Within PBE, AuAg3 (space group R-3m) is found to have a density of states within about 0.2 eV of the Fermi energy of 0.266 states/eV per atom and a ⟨v_F⟩ of 13.42 10⁵ m/s. Within PBEsol, Li3N (space group P6/mmm) (+0.5% biaxial strain in the (0001) plane) is found to have a strain energy per atom of 0.084 meV/atom and a ⟨σ_∥⟩ (tension positive) of 0.781 GPa. InAuCu (space group Imma) was studied in PET-MAD-S 1.6 (machine-learned potential), where its ΔH_f equals 0.0 eV/atom. Within PBEsol0, In3GaN4 (space group P3m1) is found to have a computed E_gap of 1.6 eV. Within PBE, cubic Cu3AgBr4 (space group P-43m, cubic) ((001) in-plane biaxial strain of +2%) is found to have a strain energy per atom of 1.583 meV/atom and a ⟨σ_∥⟩ (tension positive) of 0.506 GPa. trigonal Cd3Hg3Be5ZnS12 (space group P31m, trigonal) (under biaxial strain of -4.5% in the (0001) plane, other dimensions fixed) was studied in GLLB-SC, where its average electron effective mass equals 0.23 mₑ. Within MACE-MPA-0 (machine-learned potential), AgAl3 (space group P4/mmm) is found to have a mean atomic volume of 17 Å^3/atom. Within MACE-MPA-0 (machine-learned potential), trigonal GeSi3O8 (space group P3, trigonal) (+0.8% strain applied along the [0001] axis) is found to have a strain energy per atom of 0.639 meV/atom and a σ (uniaxial, tension positive) of 1.532 GPa. Within r²SCAN, Mg3Zn3S5Se (space group P3m1) (-0.75% uniaxial strain along [11-20]) is found to have a unit cell dimension a of 3.937 Å, a c-axis lattice parameter of 19.33 Å, a mass density of 3.271 g/cm3, an average nearest-neighbor distance of 2.385 Å, a minimum first-shell coordination distance d_min of S of 2.331 Å and a largest S–ligand distance in the first coordination shell of 2.452 Å. monoclinic W3Ru2Si10 (space group C2/m, monoclinic) was studied in PET-OMat-S (machine-learned potential), where its B_0 equals 194 GPa. monoclinic TaVO5 (space group P21/m, monoclinic) ((010) in-plane biaxial strain of +3%) was studied in PBEsol, where its mean atomic volume equals 13 Å^3/atom. Experimentally, unstrained TaVO5 (Pnma) has a volume of 16.19 Å³/atom (diffraction). Within HSEsol, tetragonal barium iron tantalate (Ba2FeTaO6) (space group P4/mmm, tetragonal) (FM ordering) is found to have a net magnetic moment μ of 0.5 μB/atom. Within r²SCAN, CuAu-type InGaAs2 ((001) in-plane biaxial strain of -0.8%) is found to have an out-of-plane strain normal to (001) of 0.763 %. Within PBEsol, BaH2 (space group P63/mmc) is found to have a ΔH_f of -0.5 eV/atom. In experiments on BaH2 (Pnma), the formation enthalpy is -40.9 kcal/mol (298 K). SrTi2SnO6 (space group P4/mmm) was studied in PBE, where its computed E_gap equals 1.5 eV. Within PBE+D4, cubic BaHg (space group Pm-3m, cubic) ((001) in-plane biaxial strain of +2%) is found to have a density of states within about 0.2 eV of the Fermi energy of 0.716 states/eV per atom, a ⟨v_F⟩ of 6.490 10⁵ m/s and a ⟨σ_∥⟩ (tension positive) of 0.990 GPa. trigonal InAlAs2 (space group P-3m1, trigonal) (fixed GaAlAs2 cell) was studied in r²SCAN, where its average nearest-neighbor distance equals 2.610 Å and its mean distance d_avg of the 6 nearest atoms from the In site equals 2.751 Å. Within PET-MAD-S 1.6 (machine-learned potential), rhombohedral CdZnS2 (space group R3m, rhombohedral) is found to have a B_0 of 65 GPa. trigonal Zn2SeS (space group P3m1, trigonal) (-1% strain applied along the [11-20] axis) was studied in HSE06, where its computed min. direct gap equals 2.669 eV. Within PET-OMAD-S (machine-learned potential), MoO3 (space group Pm-3m) (on the lattice of ReO3) is found to have a modulus of rigidity (Hill average) of 120.5 GPa, an E_Hill of 311.7 GPa, an elastic stiffness constant C11 of 642.1 GPa, an elastic stiffness constant C12 of 57.39 GPa, an elastic stiffness constant C44 of 60.00 GPa and a Poisson's ratio (Hill) of 0.294. Cd3SSe2 (space group Cc) was studied in SevenNet-0 (machine-learned potential), where its mean atomic volume equals 29 Å^3/atom. monoclinic TaSi5C2Ge4 (space group Pm, monoclinic) was studied in PET-MAD-S 1.6 (machine-learned potential), where its modulus of rigidity (Hill average) equals 57.68 GPa and its E_Hill equals 145.4 GPa. Within GW (G₀W₀@PBE), trigonal Al2PAs (space group P3m1, trigonal) (-3% strain applied along the [0001] axis) is found to have a computed min. direct gap of 2.474 eV. tetragonal BaCaTi2O6 (space group P4/mmm, tetragonal) was studied in PBEsol, where its mass density equals 5.143 g/cm3, its average nearest-neighbor distance equals 2.095 Å, its unit cell dimension a equals 3.909 Å, its c-axis lattice parameter equals 7.800 Å and its mean distance d_avg of the 12 nearest atoms from the Ca site equals 2.713 Å. Within optB88-vdW, MoReS4 (space group P-6m2) (at 4 GPa) is found to have a density of states within about 0.2 eV of the Fermi energy of 0.487 states/eV per atom. Within PBEsol, trigonal GaAlBi2 (space group P3m1, trigonal) is found to have a unit cell dimension a of 4.470 Å, a c-axis lattice parameter of 7.357 Å, a mass density of 6.713 g/cm3, an average nearest-neighbor distance of 2.741 Å, a minimum first-shell coordination distance d_min of Bi of 2.741 Å and a largest Bi–ligand distance in the first coordination shell of 2.765 Å. cubic Mg3CTe (space group Pm-3m, cubic) (under biaxial strain of +1.6% in the (001) plane, other dimensions fixed) was studied in PBEsol (remark: doubtful), where its mean clamped-ion dielectric constant equals 12.20. trigonal Mo2SSeTe2 (space group P3m1, trigonal) ((0001) in-plane biaxial strain of +1.5%) was studied in PBE+D3(BJ), where its unit cell dimension a equals 3.392 Å, its c-axis lattice parameter equals 12.93 Å, its mass density equals 7.192 g/cm3, its average nearest-neighbor distance equals 2.592 Å, its minimum first-shell coordination distance d_min of Se equals 2.562 Å and its largest Se–ligand distance in the first coordination shell equals 2.562 Å. rhombohedral AlW3 (space group R-3m, rhombohedral) was studied in optB88-vdW, where its density of states within about 0.2 eV of the Fermi energy equals 0.658 states/eV per atom and its ⟨v_F⟩ equals 4.695 10⁵ m/s. Within HSE06, Ba2HfSi2O8 (space group P4bm) is found to have a computed min. direct gap of 6.088 eV. Within HSE06@PBE, monoclinic InAl3O6 (space group Cm, monoclinic) ((001) in-plane biaxial strain of +1.6%) is found to have a computed min. direct gap of 4.918 eV. Within HSE06@PBE, orthorhombic B2NP (space group Amm2, orthorhombic) is found to have a computed E_gap of 1.8 eV.